First-principles data

Compound  Space group  Case  expt.  Method  Remark  Result
Cu3Au-type LiAu₃  -  (111) facet, d_slab = 11.5 Å  -  r2SCAN+D3(BJ)  doubtful  mean density of states in a window of roughly ±0.2 eV centred on EF 0.382 states/eV per atom
AlTi₄Si₄Ge₃  C2, No. 5  -  -  PET-OMat-S (machine-learned potential)  -  G_Hill 84.29 GPa; VRH-averaged elastic modulus E 204.9 GPa; max. Γ phonon freq. (computed cell) 383.8 1/cm; mixing energy relative to TiSiGe and TiAlSi in the Fdd2 structure -10.39 meV atom⁻¹; isotropic Poisson ratio (VRH) 0.215; speed of sound (longitudinal, polycrystalline) 6.813 km/s
Bi₂Sb₂SeTe₅  Cm, No. 8  -  -  PBE+D3(BJ)  -  ΔHf -0.20 eV atom⁻¹
Pb₂SbAs₃O₁₂  P312, No. 149  -  -  LDA  doubtful: it includes the strain energy of another functional's geometry  ΔHf -1.66 eV atom⁻¹
CsMnI₃ (cesium manganese triiodide)  P6₃/mmc, No. 194  -  a = 8.19, c = 6.958 Å (diffraction)  PBE  -  lattice parameter a 8.376 Å; c 6.964 Å
SrLi₄Se₂Br₂  P4/mmm, No. 123  -  -  HSE06@PBE  -  calculated width of the largest electronic gap close to EF 3.768 eV; calculated energy gap between occupied and unoccupied states 3.768 eV
polar orthorhombic zirconium oxide  -  (100) facet, d_slab = 5.3 Å  ZrO2 (phase not stated): electron affinity 2.5 eV  PBE  -  CBM depth below vacuum 3.49 eV
Pt₂SSe₃  P3m1, No. 156  substitutional antimony on the sulfur site, 1 of 4 replaced  -  r2SCAN+rVV10  -  mean density of states in a window of roughly ±0.4 eV centred on EF 0.207 states/eV per atom
GeSiO₄  P2₁/c, No. 14  -  -  vdW-DF-cx  -  calculated lowest direct band-gap energy E_dir 3.105 eV
Ni₅Pt₃Si₈  Pm, No. 6  -  -  PBE  -  lattice parameter a 5.335 Å; lattice parameter b 3.468 Å; c 11.64 Å
rock salt yttrium monobismuthide  -  (001) facet, d_slab = 12.7 Å  -  RPBE  -  electron work function 3.86 eV
Si₃C₂Ge  Imm2, No. 44  (100) facet, d_slab = 4.7 Å  -  SevenNet-l3i5 (machine-learned potential)  -  specific surface energy 1.18 J/m²
Nb₃Ba₂KO₉  P3̄m1, No. 164  -  -  PBEsol  -  mean density of states in a window of roughly ±0.4 eV centred on EF 0.201 states/eV per atom
In₃PAs₂  Imm2, No. 44  (010) facet, d_slab = 19.0 Å  -  PBEsol  -  E_vac − E_VBM 4.88 eV
MoSSe  -  two-dimensional crystal  -  PBEsol  doubtful  E_vac − E_VBM 6.05 eV
ZnMgHg₂Cd₆Te₁₀  Pm, No. 6  -  -  PBE  doubtful: the gap is so narrow that the bands may be inverted  effective mass of electrons 0.03 m₀